First-principles data

According to PBE+D3(BJ), vacancy-ordered double perovskite Rb2SeBr6 has a calculated smallest direct gap of 1.949 eV.

At the DFT (PBEsol) level, zinc-blende InP in F-43m (+2.4% shear strain between [110] and [001]) shows a calculated smallest direct gap of 0.472 eV. Experiment gives unstrained InP (zinc-blende, F-43m) a band gap of 1.29 eV.

At the PBEsol+D3(BJ) level, cubic LaAlO3 ((001) in-plane biaxial strain of +0.8%) shows a calculated smallest direct gap of 3.437 eV. Measurements on unstrained LaAlO3 (R-3c) find a band gap of 5.6 eV (single crystal, optical measurement).

According to PBE+D3(BJ), Ge3Si3N8 in Imm2 (uniaxial strain ε = +2.25% along [100]) has a calculated smallest direct gap of 1.949 eV.

At the PBE0@PBE level, the gallium aluminum phosphide Ga5AlP6 in Cm shows a calculated smallest direct gap of 3.252 eV.

At the GW (G0W0@PBE) level, HfGe2TiO8 in C2/m ((010) in-plane biaxial strain of +2%) shows a calculated smallest direct gap of 3.095 eV.

At the HSE06@PBE level, YAlO3 in I4/mcm shows a calculated smallest direct gap of 5.565 eV.

At the revPBE level, Cd3Zn3SeTe5 in Cm shows a calculated smallest direct gap of 0.532 eV.

At the DFT (PBEsol) level, the sodium oxide Na2O in Fm-3m ((110) in-plane biaxial strain of +2.4%) shows a calculated smallest direct gap of 1.773 eV.

At the HSE06@PBE level, the potassium sulfide K2S3 in Cmc21 (+3% (001) biaxial strain, out-of-plane dimension fixed) shows a calculated smallest direct gap of 2.399 eV.

According to HSE06@PBE, Ge2SiN4 in Pm (sheared by +1.2% between the [001] and [010] axes) has a calculated smallest direct gap of 4.393 eV.

At the PBE0@PBE level, Sn2CO6 in C2 shows a calculated smallest direct gap of 4.465 eV.

At the HSE06 hybrid DFT level, SnWO5 in Cm shows a calculated smallest direct gap of 3.673 eV.

According to HSE06@PBE, a sheet of Sn2SeS3 has a calculated smallest direct gap of 1.964 eV.

At the GW (G0W0@PBE) level, tetragonal SiS2 in I-42d shows a calculated smallest direct gap of 4.130 eV.

At the HSE06@PBE level, the magnesium cadmium zinc oxide MgCdZn2O4 in Amm2 (uniaxial strain ε = -0.8% along [010]) shows a calculated smallest direct gap of 2.284 eV.

According to HSE06@PBE, TlCaBr3 in Pm-3m has a calculated smallest direct gap of 4.730 eV.

At the HSE06 hybrid DFT level, the titanium platinum silicide TiPtSi in F-43m shows a calculated smallest direct gap of 2.625 eV.

At the HSE06@PBE level, W2SSe3 in C2/m shows a calculated smallest direct gap of 1.799 eV.

According to GW (G0W0@PBEsol), zincblende ZnSe has a calculated smallest direct gap of 2.060 eV. Measurements on ZnSe (F-43m) find a band gap of 2.7 eV (p-type).

According to DFT (PBEsol), brookite TiO2 in Pbca (-0.8% biaxial strain in the (010) plane) has a calculated smallest direct gap of 2.312 eV. As measured, unstrained TiO2 (brookite, Pbca) has a band gap of 3.2 eV.

According to vdW-DF-C09, the rubidium palladium selenide Rb2Pd3Se4 in Fddd (uniaxial strain ε = +0.5% along [010]) has a calculated smallest direct gap of 1.013 eV.

At the RPBE level, the lithium silver fluoride LiAgF2 in R-3m shows a calculated smallest direct gap of 2.989 eV.

At the revPBE level, the bismuth aluminum oxide BiAlO3 in R3m ((0001) in-plane biaxial strain of +1%) shows a calculated smallest direct gap of 3.003 eV.